Computed values

Q: What does GGA-PBEsol give for ordered In1.5Al1.5NAs2 (P3m1)?
A: The atomic volume is 20.8 Å³/atom.

Task: estimate the PET-OMat-S (machine-learned potential) result for ordered Hf0.125Ti0.875Si (Pm).
Answer: atomic volume 15.3 Å³/atom

Q: What does PBE+D3 give for AlCl3 (C2/m) (-1.2% biaxial strain in the (001) plane)?
A: The atomic volume is 22.2 Å³/atom.
Measurements on unstrained AlCl3 (C2/m) find a volume of 22.09 Å³/atom (diffraction).

Task: estimate the LDA result for Al2Zn2Na (I4/mmm).
Answer: atomic volume 18.1 Å³/atom